First-principles data

Rb₂C₂O₄ [Pbam] by DFT (PBEsol) -> computed E_gap 2.9 eV
Os₃C₄O₄I₈ [P1̄] by r²SCAN+rVV10 -> formation enthalpy -0.4 eV atom⁻¹
FeCr₃Hf₂ [R3̄m], nonmagnetic calculation by DFT (PBE) -> calculated density 10.83 g cm⁻³, cohesive energy per atom 5.15 eV atom⁻¹, electronic DOS g(EF) 1.06 per eV per atom
YPtZn2 [Pmma] by DFT (r2SCAN) -> cell volume per atom 18 Å3/atom
NiK₂P₂ [Cmcm] by HSE06 with spin-orbit coupling -> computed E_gap 1.9 eV
TlPdZrLi [F4̄3m] by r²SCAN+rVV10 -> computed E_gap 0.6 eV
MnCuO₃ [Cmmm] by DFT (r2SCAN) -> calculated density 5.72 g cm⁻³, energy above the lowest-energy combination of other phases 23 meV per atom, cohesive energy per atom 4.61 eV atom⁻¹, electronic DOS g(EF) 0.05 per eV per atom
Fe₂Se₃ [Cmc2₁] by DFT (r2SCAN) -> net spin moment 0.0 μ_B/atom
CuMn₄V₅ [P4/mmm] by DFT (r2SCAN) -> cell volume per atom 13 Å3/atom
NiCuS₆ [P2/m] by r²SCAN+rVV10 -> formation enthalpy -0.2 eV atom⁻¹
GdNa₃O₃ [Pmmm] by DFT (r2SCAN) -> maximum atomic magnetic moment μ_max 6.86 μB, saturation magnetization 0.00 T, ferromagnetic stabilization energy relative to the lowest competing magnetic order -2 meV per magnetic atom
NaAl2SbTe2 [I-4m2] by HSEsol -> cell volume per atom 32 Å3/atom
RbSi3As3 [P2/m] by hybrid DFT (HSE06) -> computed smallest direct gap 1.98 eV
AgCsCl₂ [I4/mcm] by DFT (r2SCAN) -> cell volume per atom 34 Å3/atom; vs experiment: AgCsCl2 (Cmcm): volume 29.84 Å³/atom (diffraction)
Pt₃Mn₁₃Ba₈O₄₀ [P2/m] by r²SCAN+U -> formation enthalpy -2.1 eV atom⁻¹
Bi₄GeTe₇ [P3̄m1] by hybrid DFT (HSE06) -> computed E_gap 0.9 eV; vs experiment: band gap 0.21 eV (powder, temperature dependence of resistivity in the intrinsic region)